{"formula": "C14H12Br4", "sg": "P-1", "xc": "r²SCAN+D3(BJ)-ATM", "effective mass of electrons [mₑ]": 1.05}
{"formula": "C10H6N4O4", "sg": "Fmmm", "xc": "DFT-LDA", "atomic volume [Å³ per atom]": 8.8, "experiment": "volume 9.86 Å³/atom (293 K, diffraction)"}
{"formula": "Mo2As3", "sg": "C2/m", "case": "+1% uniaxial deformation along [001]", "xc": "r²SCAN", "atomic volume [Å³ per atom]": 17.5}
{"formula": "Ta8Cr", "sg": "I4/mmm", "xc": "MACE-MPA-0 (machine-learned potential)", "C44 [GPa]": 48.64, "Poisson's ratio from the Hill-averaged bulk and shear moduli": 0.383, "longitudinal acoustic velocity (polycrystalline average) [km s⁻¹]": 4.210, "polycrystalline transverse sound velocity [km s⁻¹]": 1.836, "θD from the mean sound velocity [K]": 238.0}
{"formula": "Be4Zn2Se5Te", "sg": "P3m1", "xc": "GGA-PBEsol", "directional harmonic mean hole mass ⟨1/mh*⟩⁻¹ [mₑ]": 0.373}
{"formula": "RbKNaSb", "sg": "P-6m2", "xc": "DFT-LDA", "remark": "doubtful: it includes the strain energy of another functional's geometry", "formation energy from the elements [eV atom⁻¹]": -0.46}
{"formula": "iron antimonate", "sg": "I41md", "case": "(001) in-plane biaxial strain of +1.2%", "xc": "GGA-PBEsol", "atomic volume [Å³ per atom]": 11.2}
{"formula": "gamma-indium monoselenide", "case": "(10-10) in-plane biaxial strain of +1.2%", "xc": "rev-vdW-DF2", "strain-induced change in total energy [meV atom⁻¹]": 1.211, "⟨σ∥⟩ (tension positive) [GPa]": 0.554}
{"formula": "MgCu2F12", "sg": "P-4m2", "case": "at 1 GPa", "xc": "rev-vdW-DF2", "computed bandgap energy [eV]": 0.27}
{"formula": "Y4PdCu2Zn", "sg": "R-3m", "xc": "HSE", "bulk modulus B0 [GPa]": 71}
{"formula": "K2Cu2CrTe4", "sg": "C2/m", "xc": "r²SCAN", "net magnetic moment μ [μ_B/atom]": 0.32}
{"formula": "MnHgTe2", "sg": "R-3m", "case": "parallel (FM) spin order", "xc": "r²SCAN", "atomic volume [Å³ per atom]": 26.9}
{"formula": "CdHfF6", "sg": "P4/mmm", "xc": "DFT-LDA", "formation energy from the elements [eV atom⁻¹]": -3.11}
{"formula": "tristrontium tungstate", "sg": "C2/m", "case": "(010) in-plane biaxial strain of -1%", "xc": "MVS", "directional harmonic mean hole mass ⟨1/mh*⟩⁻¹ [mₑ]": 2.732}
{"formula": "Sr2LuFeO6", "sg": "Fm-3m", "xc": "MACE-MPA-0+D3(BJ) (machine-learned potential)", "bulk modulus B0 [GPa]": 128}
{"formula": "FeCuGa2", "sg": "P4/mmm", "case": "+1.2% uniaxial deformation along [001]", "xc": "DFT-LDA", "remark": "doubtful: it relaxed to a cell whose proportions differ from the given one's by over 8%", "atomic volume [Å³ per atom]": 12.0}